Simulation summary

Q: What does r2SCAN+rVV10 give for orthorhombic EuIBr in Pnma?
A: The volume is 31.9 Å³/atom.
In experiments on EuIBr (Pnma), the volume is 32.41 Å³/atom (293 K, diffraction).

Q: What does r²SCAN give for GdZnSn2 in P4/nmm?
A: The volume is 23.6 Å³/atom.

Task: estimate the r²SCAN result for hexagonal LiBaAs in P$\bar{6}$m2.
Answer: volume 27.2 Å³/atom

Q: What does r2SCAN+rVV10 give for rhombohedral Li$_{7}$PaO$_{6}$ in R3?
A: The volume is 10.2 Å³/atom.

Task: estimate the r2SCAN+rVV10 result for trigonal KLu$_{2}$AuO$_{4}$ in P$\bar{3}$m1.
Answer: volume 15.2 Å³/atom

Q: What does r²SCAN give for orthorhombic MnSn$_{4}$Te$_{5}$ in Pmn2$_{1}$?
A: The volume is 33.1 Å³/atom.

Q: What does r²SCAN give for α-W$_{2}$C in P$\bar{3}$m1?
A: The volume is 12.5 Å³/atom.

Task: estimate the HSE06+D3 result for triclinic SbAsTe$_{3}$ in P1.
Answer: volume 29.9 Å³/atom

Q: What does r2SCAN+rVV10 give for trigonal SbSiI$_{6}$Cl in P$\bar{3}$?
A: The volume is 42.0 Å³/atom.

Task: estimate the GGA-PBE result for TaRuSi in Pnma.
Answer: volume 14.8 Å³/atom

Q: What does r²SCAN give for cubic Sr$_{2}$SiO$_{4}$ in Fd$\bar{3}$m?
A: The volume is 14.0 Å³/atom.

Task: estimate the GGA-PBE result for rhombohedral SrAuOBr in R3m.
Answer: volume 26.8 Å³/atom

Task: estimate the r2SCAN+D4 result for monoclinic Zn$_{2}$P$_{2}$S$_{6}$ in C2/m.
Answer: volume 19.9 Å³/atom

Q: What does r²SCAN give for hexagonal ScCoSi$_{2}$ in P6$_{3}$/mmc?
A: The volume is 14.2 Å³/atom.

Task: estimate the r2SCAN+rVV10 result for Cs2AuBr in Fm-3m.
Answer: volume 38.0 Å³/atom

Q: What does r²SCAN give for monoclinic NaMo$_{2}$O$_{4}$ in C2/m?
A: The volume is 11.8 Å³/atom.

Task: estimate the r²SCAN result for cubic Tl$_{2}$NiF$_{6}$ in Fm$\bar{3}$m.
Answer: volume 16.7 Å³/atom

Task: estimate the r²SCAN result for hexagonal OsTa$_{3}$S$_{6}$ in P6$_{3}$22.
Answer: volume 17.1 Å³/atom

Task: estimate the r2SCAN+rVV10 result for monoclinic CsSnS$_{2}$ in C2.
Answer: volume 35.3 Å³/atom

Q: What does PBE+D3 give for (SF3)(AsF6) in P63?
A: The volume is 16.1 Å³/atom.

Task: estimate the r2SCAN+rVV10 result for tetragonal AgAlTe$_{2}$ in P4$_{1}$2$_{1}$2.
Answer: volume 31.7 Å³/atom
As measured, AgAlTe2 (I-42d) has a volume of 29.31 Å³/atom (diffraction).

Task: estimate the r2SCAN+rVV10 result for rhombohedral TlTiSe$_{2}$ in R3m.
Answer: volume 23.4 Å³/atom

Q: What does r2SCAN+U give for orthorhombic LiCaVO$_{4}$ in I2$_{1}$2$_{1}$2$_{1}$?
A: The volume is 12.1 Å³/atom.

Q: What does GGA-PBE give for YFe2Si2 in I4/mmm?
A: The volume is 14.9 Å³/atom.